Calculated properties

PBE0@PBE run on In₂AlGaO₆ (R3), (0001)-plane biaxial strain: -2% finished: theoretical band gap = 4.41 eV
MACE-MPA-0 (machine-learned potential) run on Al4InN5 (R-3m) finished: ΔHf = -0.88 eV atom⁻¹
revPBE run on VZrSe4, sheet, +3.6% biaxial strain in its plane finished: net magnetization = 0.18 Bohr magnetons per atom
PBE+D3 run on Cu₂In₂S₃Se (C2), (001)-plane biaxial strain: -0.5% finished: V/N = 21.8 Å3/atom
GGA-PBEsol run on Bi₄S₃Te₃, freestanding sheet, isotropic in-plane strain of +1.6% finished: ionization potential = 5.60 eV
GGA-PBEsol run on Cs5RbF6 (P-3m1) finished: electron effective mass = 0.41 m0
PET-MAD-S 1.6 (machine-learned potential) run on In₅AlAs₆ (P-4m2) finished: ΔHf = -0.41 eV atom⁻¹
WC run on HfZr₃O₈ (Pmmm) (remark: doubtful) finished: harmonic mean of the directional hole effective masses = 0.696 m0
GGA-PBEsol run on HfSnSi2O8 (I-4m2), -1.2% biaxial strain in the (001) plane finished: V/N = 10.5 Å3/atom
GGA-PBE run on α-BFO, (0001)-plane biaxial strain: +2% finished: net magnetization = 0.00 Bohr magnetons per atom; vs measured: BiFeO3 (perovskite): saturation moment per atom = 0.01 μB (in a saturating field, 5 K, weak ferromagnetism of canted antiferromagnet, epitaxial film, SQUID magnetometry)
GGA-PBE run on CdIn₂SiO₆ (P4/mmm), under 8 GPa pressure finished: density of states within about 0.2 eV of the Fermi energy = 0.203 states/eV per atom
GGA-PBE run on Y₂HfSiO₇ (Cm), ε_[001] = +1%, uniaxial (remark: doubtful) finished: harmonic mean of the directional hole effective masses = 1.684 m0
GGA-PBEsol run on TiNbSi₂ (Cmmm), (001)-plane biaxial strain: +1.2% finished: longest Si–neighbour distance in the first coordination sphere = 2.964 Å, relative change in the (001) interplanar spacing = -1.110 %
PET-MAD-S 1.6 (machine-learned potential) run on cuprite copper(I) oxide, ε_[111] = -1.5%, uniaxial (remark: without LO-TO splitting) finished: top zone-centre optical mode = 663 1/cm; vs measured: unstrained Cu2O (Pn-3m): highest zone-centre phonon = 637 cm⁻¹ (Γ4- (Γ15-) mode)
GFN1-xTB (tight binding) run on W₂S₃Se, freestanding sheet, ε = +3% along the shortest lattice translation, zero transverse strain finished: harmonic mean of the directional hole effective masses = 1.100 m0, energy relative to the unstrained structure = 8.918 meV per atom, 2D uniaxial stress σ (positive in tension) = 3.041 N/m
PBE0@PBE run on InGaS₂, freestanding sheet, in the unit cell of InGaSe₂ finished: theoretical band gap = 2.48 eV
HSE06@PBE run on 3R-WS2 (R3m), at 4.5 GPa finished: theoretical band gap = 1.07 eV; vs measured: WS2 (3R, R3m) at ambient pressure: optical gap = 2.07 eV
PBE+D3(BJ) run on NbSe2Br2 (C2/m), +3.6% biaxial strain in the (001) plane, other dimensions held (remark: doubtful) finished: mean electronic dielectric constant ε∞ = 6.858, polarization-averaged long-wavelength refractive index = 2.619
GGA-PBEsol run on TiTa₃Co₈ (P3m1), ε_[0001] = +0.75%, uniaxial finished: V/N = 12.1 Å3/atom
SevenNet-0 (machine-learned potential) run on Hf₂Ru₂AsP (P-6), (0001)-plane biaxial strain: +2% finished: energy relative to the unstrained structure = 5.632 meV per atom, average in-plane normal stress (+ tensile, − compressive) = 2.918 GPa
GGA-PBE run on Mg₂ZnS₃ (P3m1) finished: Voigt–Reuss–Hill shear modulus = 22.79 GPa, VRH-averaged elastic modulus E = 60.64 GPa, elastic constant C11 = 97.14 GPa, elastic constant C12 = 43.46 GPa, elastic constant C13 = 37.22 GPa
r²SCAN run on aluminium tantalate (Cmmm) finished: ΔHf = -3.19 eV atom⁻¹
GGA-PBEsol run on HgZn₂Te₃ (P3m1) finished: length of lattice vector a = 4.393 Å, length of lattice vector c = 10.81 Å, mass density = 6.566 g cm⁻³, nearest-neighbor distance averaged over all atoms = 2.659 Å
r²SCAN run on silicon carbide (I2₁2₁2₁) finished: V/N = 11.0 Å3/atom; vs measured: SiC (R3m): volume = 10.33 Å³/atom (diffraction)
r²SCAN run on Sn₃Ge₂ (P4/mbm) finished: length of lattice vector a = 7.977 Å, length of lattice vector c = 3.769 Å, mass density = 6.944 g cm⁻³, nearest-neighbor distance averaged over all atoms = 3.008 Å, d_min(Ge–first shell) = 2.996 Å, longest Ge–neighbour distance in the first coordination sphere = 3.289 Å
GFN1-xTB (tight binding) run on AlB₇N₈ (Imm2) (remark: doubtful: it relaxed to a cell whose proportions differ from the given one's by over 8%) finished: V/N = 10.8 Å3/atom
revPBE run on PbSi5Ge5C (Cm) finished: V/N = 22.0 Å3/atom
GGA-PBEsol run on Cs2SiCl3I3 (R3m) finished: mass density = 3.926 g cm⁻³, nearest-neighbor distance averaged over all atoms = 2.716 Å, length of lattice vector a = 7.836 Å, length of lattice vector c = 18.64 Å, mean Si-site bond distance (CN = 3) = 2.198 Å
vdW-DF-cx run on SrPbRu₂O₆ (I-42m) (remark: doubtful: it includes the strain energy of another functional's geometry) finished: ΔHf = -1.59 eV atom⁻¹
PBE0@PBE run on As₃N₅ (Imm2), (100) biaxial strain, ε∥ = +2.4%, ε⊥ = 0 finished: theoretical Eg^dir = 3.586 eV
GGA-PBE run on NaHg₂ (P6/mmm) finished: V/N = 26.1 Å3/atom; vs measured: volume = 23.58 Å³/atom (diffraction)
HSE06@PBE run on Al2AsP (R3m) finished: theoretical Eg^dir = 2.882 eV